RhScLiP in F$\bar{4}$3m, #216
functional: PBEsol
lowest ω$_{opt}$(Γ) (< 0 if imaginary): 197.8 cm^-1
average high-frequency dielectric constant: 17.74
orientationally averaged refractive index in the long-wavelength limit: 4.212
optical anisotropy Δn (n$_{e}$ − n$_{o}$): 0.000

ordered Hf$_{0.5}$Zr$_{0.5}$Pd in Pmmm, #47
functional: HSE06
E$_{f}$: -0.70 eV atom⁻¹

ZnSc$_{2}$GeO$_{6}$ in R3, #146, [11$\bar{2}$0], [1$\bar{1}$00] shear strain component = +5.4%
functional: DD-PBE0
calculated lowest direct band-gap energy E$_{dir}$: 5.797 eV

SrRu2O6 in P-31m
functional: r2SCAN
volume: 13.6 Å^3/atom

Ga$_{2}$Zn$_{2}$YSr in P$\bar{3}$m1, #164
functional: WC
calculated bandgap energy: 0.00 eV

BaYPd2P2 in P-3m1
functional: LDA
E$_{f}$: -1.20 eV atom⁻¹

InYCO in R$\bar{3}$m, #166
functional: SG4
volume: 15.4 Å^3/atom

WZr$_{2}$Si$_{2}$ in P4/mbm, #127
functional: PET-OMat-S (machine-learned potential)
lowest ω$_{opt}$(Γ) (< 0 if imaginary): 104.5 cm^-1

Y$_{5}$Ge$_{2}$O$_{12}$ in C2/m, #12
functional: r2SCAN
unit-cell edge length a: 12.23 Å
length of lattice vector b: 5.726 Å
cell length c: 7.202 Å
theoretical density: 5.385 g/cc
mean NN distance: 2.076 Å
conventional unit cell angle β: 107.1 degrees

MoInO$_{4}$F in C2/m, #12, +3% [001] uniaxial strain, lateral dimensions fixed
functional: r2SCAN
calculated lowest direct band-gap energy E$_{dir}$: 4.460 eV

GaRhSr in P4/nmm, #129, +0.75% isotropic strain within the (001) plane
functional: r2SCAN
remark: without LO-TO splitting
ω$_{max}$(Γ): 223 cm^-1

Mg$_{2}$SiO$_{4}$ in Cmc2$_{1}$, #36, under 10 GPa pressure
functional: r2SCAN
volume: 8.3 Å^3/atom
measured: Mg2SiO4 (Pnma) at ambient pressure: volume 10.37 Å³/atom (295 K, diffraction)

Al3P2As in P3m1, +0.75% uniaxial strain along [1-100]
functional: WC
calculated lowest direct band-gap energy E$_{dir}$: 2.268 eV

ZnCd$_{6}$S$_{2}$Se$_{5}$ in R3m, #160
functional: r2SCAN
lowest ω$_{opt}$(Γ) (< 0 if imaginary): 19.52 cm^-1

ZnLiNaSeS in Cm, #8
functional: PBEsol
volume: 19.2 Å^3/atom

Al$_{2}$InN$_{3}$ in I$\bar{4}$m2, #119, -1.5% strain applied along the [110] axis
functional: PBEsol
remark: without LO-TO splitting
ω$_{max}$(Γ): 722 cm^-1